{"formula": "Zr2TiRe8Al", "sg": "No. 156", "xc": "r2SCAN", "N(E) within ~0.4 eV of EF [states/eV per atom]": 0.737, "E_mix (ref. Ti3Re8Al and Zr3Re8Al, both P3m1) [meV/atom]": -0.067}
{"formula": "2H-ScCuO2", "case": "Si incorporated on the O sublattice (Si_O), 1 in 16", "xc": "HSEsol", "calculated largest energy gap near the Fermi level [eV]": 1.448, "calculated HOMO-LUMO gap [eV]": 0.449, "measured": "undoped ScCuO2 (phase not stated): optical gap 3.3 eV"}
{"formula": "Fe5GaP", "sg": "No. 123", "xc": "PBEsol", "a-axis lattice constant [angstrom]": 3.626, "lattice parameter c [angstrom]": 6.213}
{"formula": "Mg4NiB15", "sg": "No. 8", "case": "close pair", "xc": "HSE06", "remark": "doubtful: it includes the strain energy of another functional's geometry", "energy of the pair relative to the two isolated defects [eV]": -1.034}
{"formula": "SnGe2N4", "sg": "No. 122", "xc": "r2SCAN+rVV10", "calculated largest energy gap near the Fermi level [eV]": 1.551, "calculated HOMO-LUMO gap [eV]": 1.551}
{"formula": "YPdAs", "sg": "No. 62", "xc": "PBEsol", "cell volume per atom [Å3/atom]": 18.6}
{"formula": "D019 Ni3In", "case": "(10-10)-oriented surface, 4.6 Å film", "xc": "PBEsol+SOC", "surface energy [J/m²]": 1.53}
{"formula": "RbSrSb", "sg": "P4/nmm", "xc": "HSE06", "calculated bandgap energy [eV]": 1.76}
{"formula": "Y4SeS2", "sg": "No. 166", "case": "(11-20)-oriented surface, 5.8 Å film", "xc": "PET-OMAD-S (machine-learned potential)", "surface energy [J/m²]": 1.06}
{"formula": "LaPtGe2", "sg": "No. 63", "case": "(001)-oriented surface, 8.8 Å film", "xc": "rev-vdW-DF2", "workfunction [eV]": 3.90}
{"formula": "hexagonal LaBr3", "sg": "P63/m", "case": "I substituting for Br, 1 in 18", "xc": "r2SCAN", "a-axis lattice constant [angstrom]": 8.167, "lattice parameter c [angstrom]": 4.519, "⟨dNN⟩ (dopant site, 11-fold coordination) [angstrom]": 3.614, "relative change in mean atomic volume [%]": 1.601}
{"formula": "Ba4SrCaO6", "sg": "C2/m", "xc": "HSE06", "Sr–neighbour distance averaged over the 6 closest atoms [angstrom]": 2.632, "Ba–neighbour distance averaged over the 6 closest atoms [angstrom]": 2.729}
{"formula": "Cu3GeO4", "case": "(010) surface slab, about 11 Å thick (on the ordered crystal's own axes)", "xc": "PBEsol", "a-axis lattice constant [angstrom]": 5.208, "cell parameter along the b axis [angstrom]": 6.402, "mean distance to the closest neighbouring atom [angstrom]": 1.839, "z_max − z_min of the atomic positions [angstrom]": 9.437}
{"formula": "Sr2SbBr", "sg": "No. 166", "xc": "M05-2X", "calculated largest energy gap near the Fermi level [eV]": 3.552, "calculated HOMO-LUMO gap [eV]": 3.552}
{"formula": "LuIrAl", "sg": "No. 189", "case": "Sn incorporated on the Al sublattice (Sn_Al), 16.7% Sn", "xc": "r2SCAN", "a-axis lattice constant [angstrom]": 6.911, "lattice parameter c [angstrom]": 4.042, "⟨dNN⟩ (dopant site, 12-fold coordination) [angstrom]": 3.005, "relative change in mean atomic volume [%]": 2.094}
{"formula": "LaTlSeTe", "sg": "No. 160", "case": "(11-20)-oriented surface, 6.7 Å film", "xc": "HSE06", "calculated lowest direct band-gap energy E_dir [eV]": 1.895}
{"formula": "U3Si (triuranium silicide)", "sg": "No. 140", "xc": "MS-B86bl", "N(E) within ~0.2 eV of EF [states/eV per atom]": 2.148}
{"formula": "ZrIrIn5", "sg": "No. 123", "case": "neutral In vacancy (V_In) (11-fold site), 28-atom cell, from the pure elements", "xc": "r2SCAN", "E_f [eV]": 0.72}
{"formula": "Sr2OsO6", "sg": "No. 147", "case": "Na incorporated on the Sr sublattice (Na_Sr), 1 in 6", "xc": "PBEsol", "total spin magnetic moment of the cell [Bohr magnetons]": 0.999, "maximum spin magnetic moment on a single atom [Bohr magnetons]": 0.153}
{"formula": "Mn6Co5Ni", "sg": "Immm", "xc": "MEAM (force field)", "wavenumber of the lowest-lying optical phonon at the Brillouin zone centre (negative if imaginary) [cm-1]": -66.36}
{"formula": "fct CoPt", "xc": "OFR2", "N(E) within ~0.4 eV of EF [states/eV per atom]": 1.010, "spin polarisation of the electronic states near the Fermi level [%]": -57.07, "maximum spin magnetic moment on a single atom [Bohr magnetons]": 1.916, "mixing energy relative to Co and Pt in the Fm-3m structure [meV/atom]": -92.56, "measured": "ordered moment 1.7 μB (for Co, on a powder)"}
{"formula": "LaRhSb2", "sg": "C2/m", "case": "Ni substituting for Rh, 1 in 8", "xc": "r2SCAN", "a-axis lattice constant [angstrom]": 6.349, "cell parameter along the b axis [angstrom]": 6.370, "lattice parameter c [angstrom]": 10.53, "⟨dNN⟩ (dopant site, 4-fold coordination) [angstrom]": 2.526, "relative change in mean atomic volume [%]": 0.091}
{"formula": "Al3BN2P2", "sg": "No. 156", "case": "neutral H interstitial defect (H_i), 32-atom cell", "xc": "r2SCAN+rVV10", "N(E) within ~0.4 eV of EF [states/eV per atom]": 0.051}
{"formula": "1T-hafnium ditelluride", "xc": "r2SCAN+D3(BJ)", "a-axis lattice constant [angstrom]": 3.973, "lattice parameter c [angstrom]": 6.766, "measured": "a = 3.949, c = 6.651 Å (octahedral, metal-rich sample)"}
{"formula": "CaGaAlS4", "sg": "No. 15", "case": "Sn incorporated on the Ga sublattice (Sn_Ga), 1 in 6", "xc": "r2SCAN", "total spin magnetic moment of the cell [Bohr magnetons]": 1, "maximum spin magnetic moment on a single atom [Bohr magnetons]": 0.185}
{"formula": "Ti6Rh7Al16", "sg": "No. 225", "case": "Cu incorporated on the Rh sublattice (Cu_Rh) (site 1 of 2), 1 in 7", "xc": "r2SCAN", "a-axis lattice constant [angstrom]": 12.03, "⟨dNN⟩ (dopant site, 8-fold coordination) [angstrom]": 2.501, "relative change in mean atomic volume [%]": -0.295}
{"formula": "ordered Mg0.5Zn0.5SiP2", "sg": "No. 82", "xc": "SCAN+rVV10", "direction-averaged hole mass mh (harmonic mean) [m₀]": 0.335}
{"formula": "Fe2O3 (ferric oxide)", "sg": "No. 167", "xc": "r2SCAN+rVV10", "N(E) within ~0.4 eV of EF [states/eV per atom]": 0.177, "spin polarisation of the electronic states near the Fermi level [%]": -23.32, "maximum spin magnetic moment on a single atom [Bohr magnetons]": 4.071, "measured": "ordered moment 4.9 μB (hematite, for Fe, bulk)"}
{"formula": "Mn8Co3NiAl4", "sg": "No. 215", "xc": "r2SCAN", "magnetic moment per atom [Bohr magnetons per atom]": 1.94}
{"formula": "ZrTiSi", "sg": "No. 139", "case": "(001)-oriented surface, 22.0 Å film", "xc": "LDA", "N(E) within ~0.2 eV of EF [states/eV per atom]": 1.103}
{"formula": "Ag3CuAl2", "case": "(110) surface slab, about 9 Å thick (on the ordered crystal's own axes), with Au for the outermost Ag", "xc": "HSE06", "workfunction [eV]": 4.46}
{"formula": "stannite-type Cu2ZnGeTe4", "case": "P incorporated on the Ge sublattice (P_Ge), 1 in 4", "xc": "vdW-DF-cx", "remark": "doubtful: it includes the strain energy of another functional's geometry", "energy of substitution [eV]": 1.08}